Calculated properties

| Formula | Symmetry | System | Method | Remark | Highest phonon wavenumber at q = 0 (without LO–TO splitting) [cm-1] | measured |
|---|---|---|---|---|---|---|
| tetragonal AlCu2Hf2SiAs2 | P-4m2 | - | DFT (PBEsol) | without LO-TO splitting | 348 | - |
| CuNb | Pm-3m | - | DFT (LDA) | without LO-TO splitting | 165 | - |
| C10H10Br2N2 | P-1 | at 1 GPa | r²SCAN+D3(BJ) | without LO-TO splitting | 3232 | - |
| monoclinic Tl2CaSr2As4 | C2/m | - | PET-MAD-S 1.6 (machine-learned potential) | without LO-TO splitting | 178 | - |
| orthorhombic Ni4NbHf2Ge4 | Immm | - | DFT (PBEsol) | without LO-TO splitting | 306 | - |
| InGa3N3As | R3m | - | GFN1-xTB (tight binding) | doubtful: it relaxed to a cell whose proportions differ from the given one's by over 8%; without LO-TO splitting | 452 | - |
| orthorhombic NbHf3CN3 | Amm2 | - | PET-OMat-S (machine-learned potential) | without LO-TO splitting | 634 | - |
| orthorhombic BiWTi2Zr4 | Amm2 | - | MACE-MPA-0 (machine-learned potential) | without LO-TO splitting | 185 | - |
| trigonal In3Sc2BN6 | P3m1 | - | DFT (PBEsol) | without LO-TO splitting | 659 | - |
| CS2 | P42/mnm | +2.25% biaxial strain in the (001) plane, other dimensions held | rVV10 | without LO-TO splitting | 1479 | unstrained CS2 (Cmce): highest zone-centre phonon = 1530 cm⁻¹ (ATR infrared) |
| tetragonal CaK2H4 | I4/mmm | - | PET-MAD-S 1.6+D3(BJ) (machine-learned potential) | without LO-TO splitting | 1312 | - |
| AuCu3-type Sn3Gd | - | - | MACE-MPA-0 (machine-learned potential) | not the ground state; without LO-TO splitting | 123 | - |
| Ca2HfNb3Ir4 | C222 | - | MACE-MPA-0 (machine-learned potential) | without LO-TO splitting | 226 | - |
| orthorhombic CuCoPtTi | Pmmm | - | MACE-MPA-0 (machine-learned potential) | without LO-TO splitting | 265 | - |
| cubic Al8Pt3Pd | Pm-3m | - | SevenNet-l3i5 (machine-learned potential) | without LO-TO splitting | 262 | - |
| trigonal Ca2SrN2 | P-3m1 | - | vdW-DF3-opt2 | without LO-TO splitting | 394 | - |
| tetragonal NdSb2O4Cl | P4/mmm | - | MACE-MPA-0 (machine-learned potential) | without LO-TO splitting | 526 | - |
| tetragonal ZnAgAu2 | P4/mmm | - | SevenNet-l3i5 (machine-learned potential) | without LO-TO splitting | 145 | - |
| monoclinic yttrium disulfide | P2_1/c | - | DFT (PBEsol) | without LO-TO splitting | 365 | - |
| Pb2HfNbSe6 | P4/mmm | - | MACE-MPA-0 (machine-learned potential) | without LO-TO splitting | 245 | - |
| Ti5Ir3Ga2 | P3m1 | - | PET-OMat-S (machine-learned potential) | without LO-TO splitting | 283 | - |
| triclinic BiIn4As2 | P1 | - | PET-OMat-S (machine-learned potential) | without LO-TO splitting | 202 | - |
| orthorhombic Zn3NiLa2 | Pmm2 | - | MACE-MPA-0 (machine-learned potential) | without LO-TO splitting | 147 | - |
| cubic In5BeO8 | F-43m | - | MACE-MPA-0 (machine-learned potential) | without LO-TO splitting | 559 | - |
| HfTi2VO8 | C222 | - | PET-OMat-S (machine-learned potential) | without LO-TO splitting | 752 | - |
| CdHg4S2Se3 | Imm2 | - | Stillinger-Weber (force field) | without LO-TO splitting | 354 | - |
| Nb4Ru2Mo3 | P-3m1 | - | PET-OMat-S (machine-learned potential) | without LO-TO splitting | 226 | - |
| hexagonal Ni7Fe2 | P-62m | - | EAM (force field) | without LO-TO splitting | 398 | - |
| trigonal Pt2Ni7 | P-31m | - | MACE-MPA-0 (machine-learned potential) | without LO-TO splitting | 259 | - |
| tetragonal Pd18Ta2InCd3 | I4mm | - | PET-OMAD-S (machine-learned potential) | without LO-TO splitting | 225 | - |
| VNi5 | C2/m | - | PET-OMat-S (machine-learned potential) | without LO-TO splitting | 275 | - |
| trigonal VNb6TaC4 | P3m1 | - | PET-OMAD-S (machine-learned potential) | without LO-TO splitting | 654 | - |